Calculated properties

| crystal | symmetry | case | method | result | lab value |
|---|---|---|---|---|---|
| ScO2 | C2/m | Zr substitutional on Sc (Zr_Sc), 1/8 substitution | DD-r²SCANH | computed largest spacing between adjacent energy levels near the Fermi level 2.184 eV; computed E_gap (HOMO-LUMO) 0.000 eV; net spin magnetization integrated over the cell 1 Bohr magnetons; max. atomic spin moment ms 0.260 Bohr magnetons | - |
| thortveitite-type Sc2Ge2O7 | C2/m | As substitutional on Ge (As_Ge), 1/8 substitution | r²SCANh | computed largest spacing between adjacent energy levels near the Fermi level 3.118 eV; computed E_gap (HOMO-LUMO) 1.584 eV; net spin magnetization integrated over the cell 1 Bohr magnetons; max. atomic spin moment ms 0.220 Bohr magnetons | - |
| Sn2Ge2Se3Te | Pm | Bi substituting for Se (site 4 of 6), 1 in 12 | rVV10 | computed largest spacing between adjacent energy levels near the Fermi level 0.521 eV; computed E_gap (HOMO-LUMO) 0.000 eV | - |
| Hg2Zn3Te5 | Cm | In substituting for Hg (site 1 of 2), 1 in 6 | DFT-r2SCAN | computed largest spacing between adjacent energy levels near the Fermi level 0.658 eV; computed E_gap (HOMO-LUMO) 0.000 eV | - |
| RuSi4P4 | P1 | Pb substitutional on P (Pb_P) (site 2 of 4), 1/16 substitution | DFT-HSE06 | computed largest spacing between adjacent energy levels near the Fermi level 0.917 eV; computed E_gap (HOMO-LUMO) 0.341 eV; net spin magnetization integrated over the cell 1 Bohr magnetons; max. atomic spin moment ms 0.191 Bohr magnetons | undoped RuSi4P4 (P1): band gap 1.9 eV (powder, diffuse reflectance) |
| RbGeF2Cl | P21/m | neutral interstitial Ar (Ar_i), 40-atom simulation cell | DFT-HSE06 | computed largest spacing between adjacent energy levels near the Fermi level 4.558 eV; computed E_gap (HOMO-LUMO) 4.558 eV | - |
| InScY2N4 | Pmm2 | As substitutional on N (As_N) (next to 3 In, 2 Sc and 1 Y), 1/16 substitution | DFT-HSE06 | computed largest spacing between adjacent energy levels near the Fermi level 1.139 eV; computed E_gap (HOMO-LUMO) 1.139 eV | - |
| K2HF | R-3m | neutral H vacancy, 52-atom cell | HSE12 | computed largest spacing between adjacent energy levels near the Fermi level 3.121 eV; computed E_gap (HOMO-LUMO) 1.644 eV; net spin magnetization integrated over the cell 1 Bohr magnetons; max. atomic spin moment ms 0.014 Bohr magnetons | - |
| BiTaNa2O6 | R3 | Ti substitutional on Bi (Ti_Bi), 1/4 substitution | DFT-HSE06 | computed largest spacing between adjacent energy levels near the Fermi level 2.110 eV; computed E_gap (HOMO-LUMO) 0.000 eV | - |
| rhombohedral BiBaO3 | R-3 | - | evGW0@r²SCAN | computed largest spacing between adjacent energy levels near the Fermi level 0.857 eV; computed E_gap (HOMO-LUMO) 0.857 eV | - |
| Pt2SnSSe5 | P3m1 | neutral antisite Se on the Pt sublattice (Se_Pt) (next to 6 Se), 36-atom simulation cell | HISS | computed largest spacing between adjacent energy levels near the Fermi level 0.696 eV; computed E_gap (HOMO-LUMO) 0.696 eV | - |
| Al5InSb6 | Pm | - | DD-r²SCANH | computed largest spacing between adjacent energy levels near the Fermi level 1.756 eV; computed E_gap (HOMO-LUMO) 1.756 eV | - |
| In3CuAs2Te2 | P-4m2 | - | HISS | computed largest spacing between adjacent energy levels near the Fermi level 0.904 eV; computed E_gap (HOMO-LUMO) 0.904 eV | - |
| Na5NpO6 | C2/m | K substituting for Na (site 3 of 3), 1 in 15 | DFT-PBEsol | computed largest spacing between adjacent energy levels near the Fermi level 1.356 eV; computed E_gap (HOMO-LUMO) 1.356 eV | - |
| Mg2CdS2Se | Cmc21 | Au substituting for Mg, 1 in 12 | mBJ | computed largest spacing between adjacent energy levels near the Fermi level 2.245 eV; computed E_gap (HOMO-LUMO) 0.622 eV | - |
| HgCd2Te3 | P-4m2 | neutral antisite Te on the Hg sublattice (Te_Hg), 24-atom simulation cell | DFT-r2SCAN | computed largest spacing between adjacent energy levels near the Fermi level 0.534 eV; computed E_gap (HOMO-LUMO) 0.534 eV | - |